DFT results

## Na₃PO₂S₂ (Cm)
r²SCAN+rVV10 results
density: 2.27 g/cm³
energy above competing phases: 38 meV/atom

## rock-salt SnAs
r2SCAN results
volume: 23.8 Å³ per atom

## PtLuSi (Pnma)
r²SCAN, from the optical spectrum results
plasma energy of the free electrons: 4.28 eV

## BiTl₂Ba (Fm-3m)
PBEsol results
magnetic moment: 0.00 μB per atom

## Rh₂LiSb (F-43m)
r2SCAN results
volume: 15.0 Å³ per atom

## Ga₂Mg (Cmcm)
r2SCAN results
magnetic moment: 0.00 μB per atom

## AgHgCO₃F (P1)
r2SCAN results
volume: 13.1 Å³ per atom

## GaSnO₄B (Pnma), gap: G0W0
the Bethe-Salpeter equation (on r²SCAN's bands, from G0W0's gap) results
computed photon energy of the first bright exciton (counted from G0W0's gap): 4.19 eV

## NaCuS (Cmcm)
r²SCAN+rVV10 results
magnetic moment: 0.00 μB per atom

## AlCaNaH₆ (F-43m)
r2SCAN results
formation energy: -0.35 eV per atom

## CuSbS₂ (Pnma)
a calculation of effective masses (r²SCAN on HSE06+D3's structure, without spin-orbit coupling) results
distance from the holes' edge to the other spin's: 0.00 eV

## W₃RaP₃ (P6₃/m)
r2SCAN results
spin polarisation of the current, negative for the minority spin: 0.0 %
lowest plasma frequency of any direction: 1.37 eV
highest plasma frequency of any direction: 2.67 eV
resistivity times mean free path: 30.0 10⁻¹⁶ Ω m²
resistivity times mean free path, along the best axis: 16.8 10⁻¹⁶ Ω m²
resistivity times mean free path, along the worst axis: 49.3 10⁻¹⁶ Ω m²

## InLuRb₂F₆ (I4/m)
DD-r²SCANH with spin-orbit coupling results
excess of the least direct gap over the band gap by DD-r2SCANH: 0.05 eV

## Li5Mg7Au4 (P-43m)
r2SCAN results
volume: 17.2 Å³ per atom

## Cu₂Ca₂SrN₃ (I4/mmm)
r2SCAN results
remark: the magnetic order is undecided
largest atomic moment: 0.21 μB
magnetisation: 0.00 T
size of the spin polarisation at Fermi level: 0.0 %
lead of parallel spins over the best other order: -3.9 meV per magnetic atom

## CsIO3 (I-43m)
HSE06 results
computed band gap: 4.21 eV
measured: CsIO3 (R3m): band gap = 4.2 eV (powder)